Compound	Symmetry	System	Method	Result	measured
orthorhombic tantalum(V) oxide (Ta₂O₅)	Pbam	uniaxial [100] strain of +1%	HSE06@PBE	computed lowest direct bandgap 4.847 eV	unstrained Ta2O5 (Amm2): band gap 4.0 eV (powder, diffuse reflectance)
rhombohedral ordered SbScSe₁.₅Te₁.₅	R3m	-	HSE06+D3	computed lowest direct bandgap 0.936 eV	-
tetragonal BCdLiN₂	I4̄m2	-	HSE06	computed lowest direct bandgap 3.670 eV; m_h* (harmonic average over directions) 0.851 m₀; Voigt–Reuss–Hill shear modulus 21.60 GPa; VRH-averaged elastic modulus E 59.59 GPa; second-order elastic constant C11 109.3 GPa; second-order elastic constant C12 54.72 GPa	-
CsGaO2	Fd-3m	-	HLE17	computed lowest direct bandgap 3.878 eV	-
orthorhombic C₆H₆O₇	P2₁2₁2₁	0.5 GPa	DD-r2SCANH	computed lowest direct bandgap 8.965 eV	-
K2Ti4O9	C2/m	-	mBEEF	computed lowest direct bandgap 3.737 eV	band gap 3.54 eV (optical absorption edge)
triclinic C₆H₅ClN₂	P1̄	2 GPa	HSE06+D3(BJ)	computed lowest direct bandgap 3.610 eV	-
WMo3Se8	P-6m2	-3% biaxial strain in the (0001) plane, other dimensions held	r²SCAN	computed lowest direct bandgap 1.806 eV	-
trigonal AgH₆IrLi₂	P3̄m1	biaxial ε_∥ = -1%, (0001) plane	HSE06	computed lowest direct bandgap 3.784 eV	-
trigonal SSe₉Sn₄Ti	P3m1	-	r2SCAN+rVV10	computed lowest direct bandgap 0.649 eV	-
trigonal silver aluminum disulfide (AgAlS₂)	P3m1	-	B3LYP	computed lowest direct bandgap 3.109 eV	AgAlS2 (I-42d): band gap 3.13 eV (single crystal, room-temperature gap)
tetragonal HgK₂SiTe₄	I4̄2m	uniaxial [001] strain of -0.75%	mBJ	computed lowest direct bandgap 1.435 eV	-
C18H10Cl2O2S2	P-1	-	r2SCAN+D4	computed lowest direct bandgap 1.439 eV	optical gap 2.08 eV (295 K, optical spectroscopy)
hexagonal trichloromethane (CHCl₃)	P6₃	3 GPa	HSE06+D3	computed lowest direct bandgap 6.681 eV; m_h* (harmonic average over directions) 2.905 m₀	-
orthorhombic MoO₈V₂	Cmm2	-	WC	computed lowest direct bandgap 1.185 eV	-
monoclinic H₈SnSr₂	C2/m	biaxial ε_∥ = +2%, (001) plane	HSE06	computed lowest direct bandgap 3.478 eV; strain energy E_s 1.829 meV per atom; average in-plane stress (tensile positive) 1.095 GPa	-